r²SCAN+rVV10 predicts that La6RuIr2Cl3 in C2/m has a volume of 27.7 Å³/atom.
r2SCAN gives OsKO4 in I41/a a volume of 17.0 Å³/atom.
r²SCAN+rVV10 gives Tl2LiPSe4 in I-4 a volume of 27.1 Å³/atom.
r2SCAN gives Au8La2Ca in C2/m a volume of 22.6 Å³/atom.
r2SCAN gives Pt9Fe2Mn in P4/mmm a volume of 14.8 Å³/atom.
r2SCAN gives Ir3RhTi4 in I4/mmm a volume of 14.8 Å³/atom.
r2SCAN predicts that CuPdBaSb2 in P4/nmm has a volume of 24.2 Å³/atom.
r²SCAN+rVV10 gives CsCl-type CsI in Pm-3m a volume of 46.7 Å³/atom. When it is measured, the volume is 47.62 Å³/atom (diffraction).
r²SCAN+rVV10 predicts that Bi2PdRb2 in Cmcm has a volume of 36.3 Å³/atom.
r²SCAN+rVV10 predicts that SnY3Te2 in Immm has a volume of 29.4 Å³/atom.
r2SCAN gives YNiIr in Imma a volume of 16.4 Å³/atom.
r²SCAN+rVV10 gives N2H10P2O8 in P21/c a volume of 8.2 Å³/atom. Experimentally, it has a volume of 8.64 Å³/atom (diffraction).
r2SCAN predicts that GaCuCa in Pnma has a volume of 19.3 Å³/atom.
r²SCAN+rVV10 predicts that SrK2I2Cl2 in I4/mmm has a volume of 39.6 Å³/atom.
r2SCAN predicts that IrRh2Rb3Se6 in C2/m has a volume of 24.1 Å³/atom.
r²SCAN+rVV10 gives Bi2ZnMgNa2 in Ibam a volume of 26.8 Å³/atom.